{"compound": "Ta2W2Ir", "space_group": "I4/mmm", "method": "vdW-DF3-opt2", "cell volume per atom [Å³/atom]": 16.3}
{"compound": "Zn2Si2SbPAs2", "space_group": "C2", "method": "PET-OMAD-S (machine-learned potential)", "cell volume per atom [Å³/atom]": 21.9}
{"compound": "B19 TiPt", "space_group": "Pmma", "system": "+4.5% uniaxial strain along [010]", "method": "WC", "cell volume per atom [Å³/atom]": 15.5, "lab value": "unstrained TiPt (Pm-3m): volume = 16.26 Å³/atom (diffraction)"}
{"compound": "W2SSeTe2", "space_group": "P3m1", "method": "r2SCAN+rVV10", "cell volume per atom [Å³/atom]": 22.4}
{"compound": "Cd2Zn5Se7 (cadmium zinc selenide)", "space_group": "R3m", "method": "MACE-MPA-0 (machine-learned potential)", "cell volume per atom [Å³/atom]": 25.5}
{"compound": "ScTaPt4Ga2", "space_group": "P-6m2", "system": "at 3 GPa", "method": "PET-OMat-S (machine-learned potential)", "cell volume per atom [Å³/atom]": 16.8}
{"compound": "high quartz (silicon(IV) oxide)", "system": "uniaxial [0001] strain of +1.6%", "method": "PET-OMat-S+D3(BJ) (machine-learned potential)", "cell volume per atom [Å³/atom]": 13.9, "lab value": "unstrained SiO2 (P6222): volume = 13.23 Å³/atom (diffraction)"}
{"compound": "Ti4AlC2O", "space_group": "P-6m2", "method": "GGA-PBEsol", "cell volume per atom [Å³/atom]": 11.6}
{"compound": "W2VS3Se3", "space_group": "Cm", "system": "+1.5% biaxial strain in the (100) plane", "method": "r2SCAN+D3(BJ)", "cell volume per atom [Å³/atom]": 19.4}
{"compound": "Sn8Si7C", "space_group": "R3m", "method": "BEEF-vdW", "cell volume per atom [Å³/atom]": 26.8}
{"compound": "YSc3Sb3Te", "space_group": "Imma", "method": "GGA-PBEsol", "cell volume per atom [Å³/atom]": 25.6}
{"compound": "NaSbV4O12", "space_group": "P-1", "system": "(001) in-plane biaxial strain of +1%", "method": "GGA-PBEsol", "cell volume per atom [Å³/atom]": 14.4}